Calculated properties

## InGaAsP [P-4m2, No. 115], uniaxial strain ε = +1.5% along [001]
PET-OMat-S (machine-learned potential) results
volume: 25.2 Å³/atom

## AlScZr2 [P4mm, No. 99]
AM05 results
volume: 20.8 Å³/atom

## Ta2Se [P4/nmm, No. 129], under biaxial strain of +1% in the (001) plane
HSE06+D3(BJ) results
volume: 17.5 Å³/atom
measured: unstrained Ta2Se (P4/nmm): volume = 18.67 Å³/atom (diffraction)

## Na2MgHgF6 [R3, No. 146], uniaxial strain ε = +0.5% along [1-100]
DFT (LDA) results
volume: 12.7 Å³/atom

## Si3Ge [C2/m, No. 12]
HISS results
volume: 20.5 Å³/atom

## IrIn6 [P4/mmm, No. 123], external pressure of 3 GPa
MACE-MPA-0 (machine-learned potential) results
volume: 23.4 Å³/atom

## WP2 [C2/m, No. 12]
rMS-RPBEl results
volume: 14.6 Å³/atom
measured: volume = 14.60 Å³/atom (diffraction)

## CaCo2Si2 [I4/mmm, No. 139]
DFT-r2SCAN results
volume: 14.8 Å³/atom